Simulation summary

beta-trisilicon tetranitride in No. 176, relaxed from P63/m; PW91; formation energy: -1.25 eV per atom [experimental value: formation enthalpy = -828 kJ/mol (powder, 298.15 K, fluorine combustion calorimetry)]